Simulation summary

HSE06@PBE gives a (110)-oriented surface of zincblende SnC (hydrogen-terminated film, 8.9 Å thick) an ionization potential (IP) of 4.95 eV.
DFT-PBEsol gives a neutral Ti-on-Zr antisite in ZrTi$_{2}$H$_{3}$ [Ama2, no. 40] (simulation box of 24 atoms) a DOS within ~0.4 eV of E$_{F}$ of 0.663 states/eV per atom.
DFT-PBEsol predicts that a (11$\bar{2}$0)-oriented surface of ordered In$_{0.4}$Ga$_{0.4}$Al$_{0.2}$P [R3m, no. 160] (7.9 Å thick layer) has a theoretical minimum direct energy gap of 1.582 eV.
SevenNet-0 (machine-learned potential) gives a neutral C-on-S antisite in Nb$_{2}$SC MAX phase [P6$_{3}$/mmc, no. 194] (supercell size: 32 atoms, reference: pure elements) a formation enthalpy of 1.38 eV.
optB88-vdW gives ordered Hf$_{0.25}$Ti$_{0.75}$Si$_{2}$ [C222, no. 21] (remark: doubtful: it includes the strain energy of another functional's geometry) an energy of mixing ΔE$_{mix}$ (reference states: TiSi$_{2}$ and HfSi$_{2}$, both in space group Fddd) of 12.80 meV per atom.
optB88-vdW gives a (010)-oriented surface of VWSi$_{4}$ [Cmmm, no. 65] (3.9 Å thick layer) a DOS within ~0.2 eV of E$_{F}$ of 1.152 states/eV per atom.
WC gives CaF$_{2}$ [Fm$\bar{3}$m, no. 225] a theoretical minimum direct energy gap of 7.245 eV. As measured, CaF2 (Fm-3m) has a smallest direct gap of 12.1 eV (far-UV reflectance).
DFT (r2SCAN) gives a (110)-oriented surface of cubic Mn$_{3}$Ga [Fm$\bar{3}$m, no. 225] (4.0 Å thick layer) (remark: not the ground state; doubtful) a magnetic moment of 0.88 μB/atom.
DFT-PBEsol predicts that a (110)-oriented surface of WP [I4$_{1}$md, no. 109] (3.4 Å thick layer) has a DOS within ~0.2 eV of E$_{F}$ of 1.052 states/eV per atom.
rigid-ion Morse (force field) predicts that BaSr$_{2}$Sn$_{3}$O$_{9}$ [P$\bar{3}$m1, no. 164] (remark: doubtful: the cell and its end members may not have kept one structure) has an energy of mixing ΔE$_{mix}$ (reference states: BaSnO$_{3}$ and SrSnO$_{3}$, both in space group Pm$\bar{3}$m) of 1.406 meV per atom.
DFT-PBEsol gives a neutral In-on-Ga antisite (site 4 of 4) in InGa$_{4}$AlN$_{6}$ [Cm, no. 8] (simulation box of 36 atoms) an average outward relaxation of the first-neighbor shell around the defect of 0.152 angstrom and a largest displacement magnitude among host-lattice atoms of 0.162 angstrom.
DFT-PBE gives YTiCdSi2 [P3m1] a DOS within ~0.4 eV of E$_{F}$ of 0.529 states/eV per atom.
HSE06@PBE gives a (100)-oriented surface of ordered Sn$_{0.5}$Si$_{0.5}$O$_{2}$ [P$\bar{4}$2$_{1}$m, no. 113] (4.5 Å thick layer) an electron affinity χ of 4.86 eV.
DFT-PBE gives a neutral vacancy on the Zn sublattice in wurtzite ZnSe (biaxially strained by +2% in the (0001) plane, supercell of 36 atoms, selenium-rich) a formation enthalpy of 1.91 eV.
PET-MAD-S 1.6 (machine-learned potential) predicts that ZrWN$_{2}$ [P$\bar{6}$, no. 174] has a modulus of rigidity (Hill average) of 151.1 GPa, a Hill-averaged Young's modulus of 384.7 GPa, an elastic modulus C$_{11}$ of 448.7 GPa, an elastic modulus C$_{12}$ of 203.2 GPa, an elastic modulus C$_{13}$ of 171.4 GPa and an elastic modulus C$_{33}$ of 558.4 GPa.
DFT-PBE gives TiRh [P$\bar{6}$m2, no. 187] (remark: doubtful: it includes the strain energy of another functional's geometry) a ΔH$_{f}$ of -0.44 eV per atom. Experiment gives TiRh (phase not stated) a formation enthalpy of -143 kJ/mol (calorimetry at 1400 K, high-temperature mixing calorimetry).